Computed values

At the r²SCAN level, Sr3Ga2O6 [I4/mmm] shows a net moment of 0.0 μB per atom.
At the r²SCAN+rVV10 level, Gd2GeBr2 [P-3m1] shows a net moment of 0.0 μB per atom.
According to r²SCAN+D4, alpha-Mo₂HfO₈ has a net moment of 0.0 μB per atom.
According to r²SCAN, MnCo3B4 [P21/m] has a net moment of 0.0 μB per atom. Experiment gives Co0.75Mn0.25B (alloy, Pnma) a saturation moment per atom of 0.2646 μB (VSM).
At the r²SCAN level, GdMn2O5 [Pbam] shows a net moment of 0.0 μB per atom.
According to r²SCANh, orthorhombic Ag₂O₃ [Fdd2] has a net moment of 0.0 μB per atom.
According to HSE06, orthorhombic ZnGe₂O₅ [Cmcm] has a net moment of 0.0 μB per atom.
At the r²SCAN level, A-type Y₂O₃ [P3̄m1] shows a net moment of 0.0 μB per atom.
According to r²SCAN, orthorhombic ordered Hf₀.₅Zr₀.₅Rh [Cmcm] has a net moment of 0.0 μB per atom.
According to r²SCANh, triclinic Al₇YTe₁₆O₄₄ [P1] has a net moment of 0.0 μB per atom.
At the HSE06 level, monoclinic InNaSi₂O₆ [C2/c] shows a net moment of 0.0 μB per atom.
At the r²SCAN level, Sc3Ni2Si3 [Cmcm] shows a net moment of 0.0 μB per atom.